According to EAM (force field), AgCo4 (space group No. 87) (+3% biaxial strain in the (001) plane, other dimensions held) has a strain energy per atom of 21.81 meV atom⁻¹ and a half-trace of the in-plane stress tensor (compression negative) of 8.836 GPa.

At the SCAN level, Nb2WSi3C6 (space group P3m1) shows a density of electronic states g(E) within roughly 0.4 eV on either side of the Fermi level of 0.362 states/eV per atom.

At the DD-r²SCANH+SOC level, CF2OS (space group No. 14) shows a calculated lowest direct bandgap of 7.116 eV.

At the r²SCAN level, CuS (space group C2/c) shows a Debye temperature derived from elastic moduli of 271.6 K.

At the SevenNet-l3i5 (machine-learned potential) level, wurtzite cadmium oxide (space group No. 186) (started as Cmc21) shows a volume per atom of 17 Å³/atom. As measured, CdO (Fm-3m) has a volume of 12.95 Å³/atom (diffraction).

According to GGA-PBEsol, Co3Pd5 (space group No. 123) (-3% biaxial strain in the (001) plane) has a net magnetic moment μ of 0.9 Bohr magnetons per atom.

According to HSE, Mn6NiBi2 (space group No. 189) (-1% biaxial strain in the (10-10) plane) (remark: doubtful) has a DOS spin polarization near E_F of 20.10 %.

At the DFT-LDA level, CuPt2IrAl4 (space group Cmmm) shows a calculated E_g of 0.0 eV.

According to vdW-DF-cx, PbCuO2 (space group Cmmm) has a ΔH_f of -0.9 eV atom⁻¹.

At the DFT-LDA level, KLiNb2Se6 (space group No. 146) shows a calculated lowest direct bandgap of 0.793 eV.

At the rVV10 level, paraelectric thiourea (CH4N2S) (at 6 GPa) shows a volume per atom of 8 Å³/atom. Measurements on CH4N2S (Pnma) at ambient pressure find a volume of 11.27 Å³/atom (diffraction).

According to GGA-PBEsol, MnFeCo2Pt6 (space group P21/m) (remark: not the ground state) has a D_calc of 16.90 g cm⁻³, a mean NN distance of 2.610 angstrom, an a of 8.458 angstrom, a lattice constant b of 3.808 angstrom, a length of lattice vector c of 8.539 angstrom and a β (conventional cell) of 90.72 degrees.

At the GGA-PBEsol level, H-type lanthanum disilicate (+1.6% uniaxial strain along [010]) shows a static dielectric constant of 15.

At the GGA-PBEsol level, TaPd (space group R-3m) shows a calculated E_g of 0.0 eV.

At the DFT-LDA level, WSBr4 (tungsten thiotetrabromide) (space group No. 2) (at 1 GPa) (remark: doubtful) shows a reciprocal of the direction-averaged inverse hole effective mass of 1.722 m₀.

According to GGA-PBEsol, ScHfP2 (space group R-3m) has a ΔH_f of -1.5 eV atom⁻¹.